- D019 Ti3In: HSE06 hybrid DFT calculated VBM–CBM gap 0.0 eV
- TiRu6Si5 (010) surface (Cmmm), 6.2 Å thick film: r2SCAN+SOC (remark: doubtful: it includes the strain energy of another functional's geometry) surface energy σ 1.8 J/m2
- YAuSi (P63mc): r2SCAN meta-GGA a 4.254 Å, cell length c 7.908 Å, density 8.414 g/cm^3, average distance from each atom to its closest neighbor 2.677 Å, shortest interatomic distance 2.458 Å; vs measured: a = 4.288, c = 7.546 Å (diffraction)
- Rh3Ni (I4/mmm): PET-OMat-S (machine-learned potential) second-order elastic constant C44 157.6 GPa, Voigt-Reuss-Hill Poisson ratio ν_VRH 0.280, vL (polycrystal) 5.883 km s⁻¹, speed of sound (shear waves, polycrystal) 3.254 km s⁻¹, Debye temperature from elastic wave velocities 455.3 K
- Ga4N3As (Pm), neutral Ga-on-As antisite, 32-atom cell, from the pure elements: r2SCAN meta-GGA defect formation enthalpy ΔHf 0.8 eV
- TiV3C2P2 (11-20) surface (P3m1), 4.6 Å thick film: HSEsol work function φ 4.5 eV
- Pb2CrReO6 (Fm-3m): DFT (PBEsol) (remark: doubtful) density 10.39 g/cm^3, average distance from each atom to its closest neighbor 2.114 Å, a 7.823 Å, average distance d_avg from Pb to the 12 nearest atoms 2.766 Å
- YRu2Ge2 (100) surface (I4/mmm), 8.4 Å thick film: BEEF-vdW (remark: doubtful: it includes the strain energy of another functional's geometry) surface energy σ 1.9 J/m2
- Al8N4AsP3 (Cm): r2SCAN meta-GGA (remark: doubtful) conduction-band effective mass 0.26 m_0
- ZrCuGa (11-20) surface (P-6m2), 6.2 Å thick film: DFT (PBEsol) calculated VBM–CBM gap 0.0 eV
- MgHg6Te7 (Cm), As_{Te} defect (site 7 of 7), 1/21 substitution: r2SCAN meta-GGA a 8.002 Å, b-axis lattice constant 4.619 Å, cell length c 26.50 Å, average nearest-neighbor distance at the 4-coordinate dopant site 2.582 Å, relative variation of the volume per atom -1.310 %
- γ′-Ni3Al (Pm-3m), Zn_{Ni} defect, 1/24 substitution: r2SCAN meta-GGA mean density of states in a window of roughly ±0.4 eV centred on EF 0.610 states/eV per atom, DOS spin polarization near EF -45.56 %, net magnetic moment of the simulation cell (spin only) 5.552 Bohr magnetons, maximum site-projected spin moment 0.389 Bohr magnetons
- Cd2HgSeTe2 (Cmc21): Stillinger-Weber (force field) (remark: without LO-TO splitting) maximum zone-center phonon frequency (no LO-TO splitting) 227 cm^-1
- CaLaAgTe3 (010) surface (P21/m), 8.7 Å thick film: DFT-LDA calculated minimum vertical band gap 1.032 eV
- ZrIr2In (I4/mmm), Al_{In} defect, 1/8 substitution: BLYP mean density of states in a window of roughly ±0.4 eV centred on EF 0.267 states/eV per atom
- HfMoSi (P-62m), (10-10) surface, 12.1 Å film: TASK work function φ 3.7 eV
- Al4NP2As (Pmm2), neutral v_{N} defect, 32-atom supercell, elemental reference states: r2SCAN meta-GGA defect formation enthalpy ΔHf 3.6 eV
- NbAl (P4/nmm): r2SCAN meta-GGA second-order elastic constant C33 262.7 GPa, second-order elastic constant C44 59.38 GPa, Voigt-Reuss-Hill Poisson ratio ν_VRH 0.309, vL (polycrystal) 6.041 km s⁻¹, speed of sound (shear waves, polycrystal) 3.176 km s⁻¹, Debye temperature from elastic wave velocities 408.9 K
- LiAgSb2O4 (Pm): SOGGA formation energy per atom -1.2 eV atom⁻¹
- Ti3Ir (010) surface (Immm), 6.6 Å thick film: HSE03 (remark: doubtful: it includes the strain energy of another functional's geometry) surface energy σ 2.3 J/m2
- CdZn2Se3, neutral Zn_{Cd} defect in a sheet, 36-atom supercell: HSEsol calculated maximum gap around the Fermi energy 3.047 eV, calculated occupied-unoccupied gap 3.047 eV
- CuInTe2 (Pmn21), Mg_{Cu} defect, 1/8 substitution: PET-OMat-S (machine-learned potential) energy of substitution -1.1 eV
- Sc5PtAu4 (P4/mmm), (110) surface, 4.7 Å film: DFT (PBEsol) work function φ 3.7 eV
- HgGePAs (Cc): HSE06 hybrid DFT formation energy per atom 0.0 eV atom⁻¹